Calculated properties

- rock-salt silver(I) chloride (001) surface (space group Fm3̄m), thickness t = 5.4 Å: PBE0@PBE calculated smallest direct gap 4.588 eV; vs experiment: bulk AgCl (Fm-3m): smallest direct gap = 5.1 eV (roughly, at an unstated temperature, from the absorption edge)
- Li3Al2GaO6 (space group C2/m): DFT (PBE) calculated smallest direct gap 5.599 eV
- lime (calcia), (110) face, thickness t = 6.8 Å: PBE0@PBE calculated smallest direct gap 4.378 eV; vs experiment: bulk CaO (NaCl structure, Fm-3m): smallest direct gap = 6.88 eV (2 K, at X)
- ordered Mg₀.₅Zn₀.₅O (space group P3m1): HSE06@PBE calculated smallest direct gap 3.468 eV; vs experiment: Mg0.5Zn0.5O (alloy, P63mc): band gap = 4.5 eV (film)